Simulation summary

Crystal	Symmetry	System	Functional	Result	lab value
cubic ZnIn2S4	-	-	PBE	volume per atom 22.7 A^3/atom	volume 21.21 Å³/atom (diffraction)
tetragonal YSc2AlN4	I-4m2, #119	-	PBEsol	conduction-band effective mass 0.20 m₀	-
orthorhombic ordered LaGaPSb0.5As0.5	Pmm2, #25	-	PBE	volume per atom 31.0 A^3/atom	-
trigonal ordered Hg0.5Zn0.5S	P3m1, #156	-	GW (G0W0@PBE)	calculated min. direct gap 1.088 eV	-
wurtzite GaN	P63mc	-	GW (G0W0@PBE)	calculated min. direct gap 3.130 eV	band gap 3.39 eV (300 K)
triclinic Li3Co3AgO6	P1, #1	-	PBE+U	magnetization M 0.00 μB per atom	-
hexagonal diamond Si	P63/mmc	-2.25% biaxial strain in the (0001) plane, other dimensions held	GW (G0W0@LDA)	calculated min. direct gap 1.959 eV	unstrained Si (phase not stated): smallest direct gap 3.4 eV (4.2 K, at the Γ point)
monoclinic LaCoP3	C2/m, #12	-	PBEsol	volume per atom 20.3 A^3/atom	-
hexagonal ScNi6AsP3	P-6m2, #187	uniaxially strained by -2.4% along [0001]	PET-OMAD-S (machine-learned potential)	strain energy 3.982 meV atom⁻¹; uniaxial stress σ (positive in tension) -4.371 GPa	-
tetragonal Li3Cr2Zn3	P4mm, #99	-	PBE	calculated band gap 0.00 eV	-
cubic ordered Mg0.5Cd0.5Al2O4	F-43m, #216	-	LDA	conduction-band effective mass 0.34 m₀	-
h-WO3	P6/mmm, #191	-	WC	calculated band gap 0.56 eV	WO3 (hexagonal, P6/mmm): band gap 2.74 eV (nanostructure, UV-vis diffuse reflectance)